Calculated properties

Experiment gives TlI (Cmcm) an ionisation energy of 5.6 eV (photoelectric emission). HSE06 predicts that a (001)-oriented TlI surface [Cmcm, No. 63] (outermost layer TlI, subsurface TlI, from the bulk band edges) has a VBM depth below vacuum of 5.75 eV. HSE06 predicts that a (10-10)-oriented hexagonal WSi2 surface [P6222, No. 180] (outermost layer a half-occupied layer of W, subsurface 2 Si, from the bulk band edges) has a VBM depth below vacuum of 3.99 eV. r²SCAN+rVV10 predicts that a (130)-oriented CuDyBaTe3 surface [Cmcm, No. 63] (outermost layer Cu, subsurface Ba, from the bulk band edges) (remark: 4f levels left out) has a VBM depth below vacuum of 4.03 eV. HSE06 gives a (001)-oriented simmonsite AlLiNa2F6 surface (outermost layer 2 F, subsurface LiAl, from the bulk band edges) a VBM depth below vacuum of 10.21 eV. HSE06 gives a (001)-oriented TiO5S surface [Pnma, No. 62] (outermost layer O, subsurface Ti, from the bulk band edges) a VBM depth below vacuum of 7.76 eV. Measurements on GeS (orthorhombic (GeS-type, Pnma)) find an ionisation energy of 5.7 eV (photoemission). r²SCAN+rVV10 gives a (100)-oriented GeS surface [P4/nmm, No. 129] (outermost layer GeS, subsurface GeS, from the bulk band edges) a VBM depth below vacuum of 4.92 eV. HSE06 predicts that a (001)-oriented InCd2AgS4 surface [Cm, No. 8] (outermost layer Cd, subsurface S, from the bulk band edges) has a VBM depth below vacuum of 5.71 eV. HSE06 gives a (110)-oriented Co2O3H3Cl surface [C2/m, No. 12] (outermost layer a half-occupied layer of Co, subsurface H, from the bulk band edges) a VBM depth below vacuum of 7.13 eV. r²SCAN+U gives the (111) surface of CoF2 [Fm-3m] (ending in F over Co, from the bulk band edges) a VBM depth below vacuum of 7.75 eV. r2SCAN predicts that the (001) surface of SnNb2O6 [C2/c] (ending in O over O and O, from the bulk band edges) has a VBM depth below vacuum of 6.54 eV. r²SCAN+U gives the (100) surface of Ba2W3O10 [C2/m] (ending in half a plane of O over O, from the bulk band edges) a VBM depth below vacuum of 4.59 eV. HSE06 predicts that a (010)-oriented Nd2NCl3 surface [Pbcn, No. 60] (outermost layer 0.5 Cl (out of NCl), subsurface Nd, Cl, NCl0.5 (out of NCl) and Cl, from the bulk band edges) (remark: 4f levels left out) has a VBM depth below vacuum of 6.64 eV. r2SCAN predicts that the (001) surface of chalcopyrite ZnSnN2 [I-42d] (ending in Sn (out of ZnSn) over 2 N, from the bulk band edges) has a VBM depth below vacuum of 5.28 eV. HSE06 predicts that a (110)-oriented CdAs2 surface [I4122, No. 98] (outermost layer a half-occupied layer of Cd, subsurface 2 As, from the bulk band edges) has a VBM depth below vacuum of 4.41 eV. r²SCAN+rVV10 gives a (01-1)-oriented C18H36La2O18S6 surface [P-1, No. 2] (outermost layer H (out of CH2), subsurface H (out of H2S), a half-occupied layer of H, HS (out of H2S), O, CH (out of CH2) and CO, from the bulk band edges) a VBM depth below vacuum of 5.46 eV. r2SCAN predicts that a (130)-oriented V2Mg3O8 surface [Cmce, No. 64] (outermost layer O (out of MgO2), subsurface MgO (out of MgVO), a half-occupied layer of O, V (out of MgVO), O, MgO (out of MgO2) and O, from the bulk band edges) has a VBM depth below vacuum of 8.67 eV. HSE06 predicts that a (01-1)-oriented Nd2(C2O4)3·6H2O surface [P-1, No. 2] (outermost layer a half-occupied layer of C2H4, subsurface O, from the bulk band edges) (remark: 4f levels left out) has a VBM depth below vacuum of 6.74 eV. HSE06 predicts that a (110)-oriented ZnO2 surface [Pa-3, No. 205] (outermost layer O, subsurface Zn2O2, from the bulk band edges) has a VBM depth below vacuum of 6.78 eV. HSE06 predicts that a (010)-oriented SnCdCu2SeS3 surface [Cm, No. 8] (outermost layer CuS, subsurface CuS, from the bulk band edges) has a VBM depth below vacuum of 6.18 eV. r²SCAN+U predicts that a (110)-oriented Ga2NiO4 surface [Imma, No. 74] (outermost layer a half-occupied layer of Ga, subsurface NiGaO4, from the bulk band edges) has a VBM depth below vacuum of 5.98 eV. r2SCAN predicts that the (010) surface of Mg(BF4)F [C2/c] (ending in 2 F over B, from the bulk band edges) has a VBM depth below vacuum of 10.43 eV. HSE06 gives the (010) surface of BaMgMnF7 [P21/c] (ending in 2 F over BaF, from the bulk band edges) a VBM depth below vacuum of 7.28 eV. HSE06 predicts that a (101)-oriented PbFCl-type NdSeF surface (outermost layer Nd, subsurface F, from the bulk band edges) (remark: 4f levels left out) has a VBM depth below vacuum of 5.18 eV. r2SCAN gives the (111) surface of Gd4Zr3O12 [P-1] (ending in O over O and O, from the bulk band edges) a VBM depth below vacuum of 6.41 eV. r2SCAN gives a (010)-oriented perovskite PbCaO3 surface (outermost layer CaO, subsurface O, from the bulk band edges) a VBM depth below vacuum of 5.33 eV. r2SCAN predicts that a (101)-oriented SnZn2GeP4 surface [I-4, No. 82] (outermost layer Zn, subsurface P, from the bulk band edges) has a VBM depth below vacuum of 5.18 eV. r²SCAN+rVV10 predicts that the (110) surface of BeCdSn2As4 [I-42m] (ending in half a plane of As over BeCdAs2, from the bulk band edges) has a VBM depth below vacuum of 5.05 eV. HSE06 predicts that a (001)-oriented Rb3BAs2 surface [C2/c, No. 15] (outermost layer Rb, subsurface As, from the bulk band edges) has a VBM depth below vacuum of 2.55 eV. r2SCAN gives a (001)-oriented CrMgO4 surface [C2/m, No. 12] (outermost layer O, subsurface Cr, from the bulk band edges) a VBM depth below vacuum of 8.27 eV. HSE06 predicts that a (10-10)-oriented magnetoplumbite-type Al12CaO19 surface (outermost layer Ca (out of CaAl6O2), subsurface O, a half-occupied layer of O, Al6O2 (out of CaAl6O2) and 2 O, from the bulk band edges) has a VBM depth below vacuum of 7.42 eV. HSE06 gives a (010)-oriented MgBa4Si2N6 surface [Fddd, No. 70] (outermost layer N, subsurface Ba4MgSi2N4, from the bulk band edges) a VBM depth below vacuum of 3.13 eV. HSE06 predicts that a (123)-oriented Mg7Ba6F26 surface [Immm, No. 71] (outermost layer F, subsurface 2 F, F, 2 F, MgF5, Mg and Ba3Mg2F2, from the bulk band edges) has a VBM depth below vacuum of 9.53 eV.